{"compound": "trigonal Pd2VMo2Se10", "space_group": "No. 164", "method": "HSE06", "calculated band gap Eg [eV]": 0.00}
{"compound": "delta-Al3Ni2", "method": "r²SCAN", "calculated band gap Eg [eV]": 0.00}
{"compound": "rhombohedral CoPdGeSi3", "space_group": "No. 160", "method": "HSE12+SOC", "calculated band gap Eg [eV]": 0.00}
{"compound": "Cu2Ge2SSe3", "space_group": "I4/mmm", "system": "at 4 GPa", "method": "HSE06", "calculated band gap Eg [eV]": 0.00}
{"compound": "tetragonal Co7Ir", "space_group": "No. 139", "method": "PBEsol+DMFT", "calculated band gap Eg [eV]": 0.00}
{"compound": "Sc3Rh4Zn", "space_group": "R-3m", "method": "AM05", "calculated band gap Eg [eV]": 0.00}
{"compound": "Hf2SSe3", "system": "2D sheet", "method": "HSE03", "calculated band gap Eg [eV]": 1.24}
{"compound": "trigonal Sn6Ge5Si", "space_group": "No. 156", "method": "r²SCAN", "calculated band gap Eg [eV]": 0.00}
{"compound": "monoclinic InAl3P2SbAs", "space_group": "No. 8", "system": "(100) in-plane biaxial strain of +2%, no out-of-plane cell relaxation", "method": "HSE06", "calculated band gap Eg [eV]": 1.41}
{"compound": "C4HN5", "space_group": "P21/c", "system": "+2.4% biaxial strain in the (010) plane, other dimensions held", "method": "DD-r²SCANH", "calculated band gap Eg [eV]": 7.16}
{"compound": "BiSb3SeTe5", "system": "2D sheet", "method": "HSE06@PBE", "calculated band gap Eg [eV]": 1.09}
{"compound": "orthorhombic HfO3", "space_group": "No. 63", "method": "rev-vdW-DF2", "calculated band gap Eg [eV]": 2.75}
{"compound": "tetragonal Ti3Pt4Bi4", "space_group": "No. 121", "system": "biaxial ε∥ = -1%, (100) plane", "method": "evGW0@r²SCAN", "calculated band gap Eg [eV]": 0.66}
{"compound": "cubic Zr4BN3", "space_group": "No. 221", "system": "at 2 gigapascals", "method": "HSE06", "calculated band gap Eg [eV]": 0.00}
{"compound": "orthorhombic Al2TaPO8", "space_group": "No. 65", "system": "at 6 gigapascals", "method": "DD-r²SCANH", "calculated band gap Eg [eV]": 4.08}
{"compound": "rhombohedral SrIn2O4", "space_group": "No. 166", "experimental value": "SrIn2O4 (tunnel structure, Pnma): band gap 3.6 eV", "method": "HSE06", "calculated band gap Eg [eV]": 2.26}
{"compound": "rhombohedral Zn2Hg2S3Te", "space_group": "No. 160", "method": "vdW-DF", "calculated band gap Eg [eV]": 0.00}
{"compound": "Mn3N2", "space_group": "I4/mmm", "method": "HSE06", "calculated band gap Eg [eV]": 0.00}
{"compound": "tetragonal Pt6InSb", "space_group": "No. 123", "method": "HSE06", "calculated band gap Eg [eV]": 0.00}
{"compound": "monoclinic Re2O2BrCl3", "space_group": "No. 5", "method": "LDA", "calculated band gap Eg [eV]": 0.00}
{"compound": "rhombohedral LaYScAlO6", "space_group": "No. 146", "method": "GW (G0W0@PBE)", "calculated band gap Eg [eV]": 6.27}
{"compound": "rhombohedral B5PAs4", "space_group": "No. 160", "method": "SCAN", "calculated band gap Eg [eV]": 1.34}
{"compound": "triclinic Cd5S2Se2Te", "space_group": "No. 1", "system": "Cm site ordering, fraction of unlike pairs = 47%", "method": "HSE06", "calculated band gap Eg [eV]": 0.00}
{"compound": "CoPtAgAl3", "space_group": "I4/mmm", "method": "HSE06", "calculated band gap Eg [eV]": 0.00}
{"compound": "hexagonal ZnWN2", "space_group": "No. 186", "system": "at 5 gigapascals", "method": "HSE06", "remark": "doubtful", "calculated band gap Eg [eV]": 0.47}
{"compound": "triclinic SrCu2SbF8", "space_group": "No. 2", "method": "TM", "calculated band gap Eg [eV]": 0.00}
{"compound": "cubic KTaN2", "space_group": "No. 227", "experimental value": "KTaN2 (Pbca): band gap 2.5 eV (powder, diffuse reflectance)", "method": "PBEsol", "calculated band gap Eg [eV]": 1.40}
{"compound": "tetragonal TiCoNiAl", "space_group": "No. 131", "method": "HSE06", "calculated band gap Eg [eV]": 0.00}
{"compound": "orthorhombic Cr2Au5Si", "space_group": "No. 55", "method": "HISS", "remark": "not the ground state", "calculated band gap Eg [eV]": 0.00}
{"compound": "AlB2-type TaB2", "space_group": "P6/mmm", "system": "+2.4% shear strain between [0001] and [11-20]", "experimental value": "unstrained TaB2 (P6/mmm): band gap 0 eV (metallic, no gap)", "method": "HSE06", "calculated band gap Eg [eV]": 0.00}
{"compound": "C5H6N2O5", "space_group": "P-1", "system": "at 3 GPa", "method": "r²SCAN+D3(BJ)", "calculated band gap Eg [eV]": 2.43}
{"compound": "PF3", "space_group": "Ama2", "method": "evGW@r²SCAN", "calculated band gap Eg [eV]": 11.30}